Formula; Symmetry; System; Method; Volume per atom [Å3/atom]; experimental value
SrMn2As2; No. 139; -; r2SCAN meta-GGA; 21.8; -
BiPtGaSe4; No. 12; without spin polarization; r2SCAN+rVV10; 24.5; -
Li3GaBi2; No. 72; -; r2SCAN+rVV10; 24.2; -
SrZn2MoN4; No. 62; -; r2SCAN meta-GGA; 13.8; -
CN2S2Cl2; P21/m; -; r2SCAN+D4; 18.9; -
Sr2TaP2; No. 59; -; r2SCAN meta-GGA; 25.1; -
beryllium nitride; No. 36; -; r2SCAN meta-GGA; 10.4; Be3N2 (Ia-3): volume 6.75 Å³/atom (diffraction)
BaIn2ZrSe6; No. 62; -; r2SCAN meta-GGA; 27.7; -
Mn22PdB6; No. 225; -; r2SCAN meta-GGA; 11.3; -
Y5FeNi; No. 9; -; r2SCAN meta-GGA; 26.0; -
Hg2IF; No. 113; -; r2SCAN+rVV10; 28.4; -
YPtTiTe5; No. 12; -; r2SCAN+rVV10; 28.1; -
calcium magnesium oxide; No. 59; -; r2SCAN meta-GGA; 12.6; -
KAg2NbSe4; Ama2; -; HSEsol; 29.4; -
Zr2TaFe6; No. 164; -; r2SCAN meta-GGA; 14.4; -
CuTi2SbO6; No. 2; -; r2SCAN+rVV10; 11.4; -
Cr3Mo3N5; No. 8; -; r2SCAN meta-GGA; 9.9; -
Be3ScN3; P63/mmc; -; r2SCAN meta-GGA; 8.1; -
Ti2SnO6; No. 136; -; r2SCAN+U+rVV10; 10.9; -
W5Ge3; No. 140; without spin polarization; r2SCAN meta-GGA; 15.1; -
Bi2ZnFeTe5; P2/c; -; r2SCAN+rVV10; 31.7; -
TiRu3O6; No. 191; -; r2SCAN+U; 13.3; -
IrTaO5; No. 14; -; r2SCAN+rVV10; 11.3; -
AcSbS3; P21/c; -; r2SCAN+rVV10; 25.9; -